Calculated properties

According to PBEsol, MgZnSn4O10 [Amm2] (-1% biaxial strain in the (001) plane) has a calculated band gap of 1.37 eV. According to PBE, Zr2Ti3N5 [#139] (+1.5% biaxial strain parallel to (001)) has a density of states within about 0.2 eV of the Fermi level of 0.451 states/eV per atom, an energy relative to the unstrained cell of 8.727 meV/atom and a mean in-plane stress, positive in tension of 8.068 GPa. According to PET-OMat-S (machine-learned potential), Fe5CoNi4 [C2/m] has a volume of 11.2 Å³/atom. According to r2SCAN, GeSc2SeTe3 [#44] (1.5 GPa) has a longest distance from Se to its first shell of neighbours of 2.882 Å and a change in volume of -3.123 %. At the SevenNet-0 (machine-learned potential) level, In2GeSiO7 [#8] shows a lowest optical phonon at the zone centre (negative if imaginary) of 94.00 cm⁻¹. At the r2SCAN level, Pd5RuGe3 [#38] shows a volume of 15.1 Å³/atom. According to revPBE, HfZr3N4 [#164] (12 GPa) has a density of states within about 0.4 eV of the Fermi level of 0.249 states/eV per atom. At the PBE level, PbRu2SnO6 [#123] (remark: doubtful) shows a net magnetic moment of 0.35 μB/atom. According to PBE0, Sb2S3 [#62] (+0.75% strain applied along the [010] axis) has a calculated smallest direct gap of 2.480 eV. As measured, unstrained Sb2S3 (Pnma) has a smallest direct gap of 1.72 eV (single crystal, direct, optical absorption). At the PBE level, Ge5Si9 [#160] (-1.5% strain applied along the [0001] axis) shows a mean electron effective mass of 0.27 m_e. At the PET-OMAD-S (machine-learned potential) level, Mg2GeO2Se2 [#8] (-4.5% strain applied along the [010] axis) shows an energy relative to the unstrained cell of 9.209 meV/atom and a uniaxial stress, positive in tension of -3.116 GPa. At the SevenNet-l3i5 (machine-learned potential) level, Al5P4As [#44] shows a shear modulus (Hill average) of 39.52 GPa, a Young's modulus (Hill average) of 102.4 GPa, a Poisson's ratio (Hill average) of 0.295, a Vickers hardness (empirical estimate) of 5.967 GPa, a longitudinal speed of sound in a polycrystal of 7.226 km/s and a transverse speed of sound in a polycrystal of 3.895 km/s. According to PET-MAD-S 1.6 (machine-learned potential), MgNi2P [Pnma] (+1% uniaxial strain along [001]) has an energy relative to the unstrained cell of 0.402 meV/atom and a uniaxial stress, positive in tension of 1.037 GPa. At the PBE level, Ta3NbN4O4 [#8] (-1% biaxial strain parallel to (100)) shows a volume of 13.6 Å³/atom. At the PBE+D3(BJ) level, Hf2ZrS6 [P-3m1] shows a static dielectric constant of 32.9. At the LDA level, CoNiGeSi [#11] shows a density of states within about 0.2 eV of the Fermi level of 0.411 states/eV per atom. At the HSEsol level, a sheet of In2SbAsSe3Te3 shows an electron affinity of 4.96 eV. At the PBE+D3(BJ) level, alpha-HgI2 [P42/nmc] (-2.4% biaxial strain in the (001) plane) shows a lowest optical phonon at the zone centre (negative if imaginary) of 12.36 cm⁻¹. At the MACE-MPA-0 (machine-learned potential) level, Ga2Al2P3Sb [#6] shows a lowest optical phonon at the zone centre (negative if imaginary) of 69.95 cm⁻¹. According to PBE, InGaO3 [#155] (remark: without LO-TO splitting) has a highest zone-center phonon frequency of 598 cm-1. According to PBE+D3(BJ), PdTeSe [P3m1] (+3% biaxial strain in the (0001) plane) has a strain normal to the (0001) plane of -3.623 %. At the PBE level, La2Cu9Mn3P7 [#6] shows a lattice constant a of 9.586 Å, a lattice constant b of 3.893 Å, a lattice constant c of 9.595 Å and a β of the conventional cell of 119.9 °. According to r2SCAN, BaCaTa2O6 [P4/mmm] (at 10 GPa) has a density of states within about 0.2 eV of the Fermi level of 0.228 states/eV per atom. At the PBE level, CdZnSe2 [#160] (+4.5% biaxial strain parallel to (0001)) shows a calculated smallest direct gap of 0.695 eV. Experiment gives unstrained CdZnSe2 (alloy, F-43m) a band gap of 2.1 eV (experimental value quoted from Adachi's 2009 compilation). At the GW (G0W0@PBE) level, InBN2 [#156] shows a calculated band gap of 1.57 eV. At the MACE-MPA-0 (machine-learned potential) level, Ta3NbRu4 [#47] shows a lowest optical phonon at the zone centre (negative if imaginary) of 26.75 cm⁻¹. According to r2SCAN, L12 TaCo3 [Pm-3m] (at 4.5 GPa) has a calculated band gap of 0.00 eV. At the LDA level, Au3Cu [#221] (-1% strain applied along the [001] axis) shows a volume of 15.5 Å³/atom. Measurements on unstrained Au3Cu (Pm-3m) find a volume of 15.58 Å³/atom (diffraction). According to PBEsol, Sc2BiO4Br [#123] has a density of 5.108 g/cm³, a mean distance to the nearest neighbour of 2.171 Å, a lattice constant a of 3.888 Å, a lattice constant c of 9.523 Å and a mean distance from the Br site to its 2 nearest neighbours of 2.619 Å. At the PBEsol level, Ga3AlAs4 [#156] (+1% biaxial strain parallel to (0001)) shows a strain normal to the (0001) plane of -0.429 %. At the LDA level, GeSnN2 [R-3m] (at 5 GPa) shows a calculated band gap of 0.00 eV. According to PBE, SnSi2Ge3 [P3m1] has a lattice constant a of 4.097 Å, a lattice constant c of 10.07 Å, a density of 4.453 g/cm³ and a mean distance to the nearest neighbour of 2.458 Å.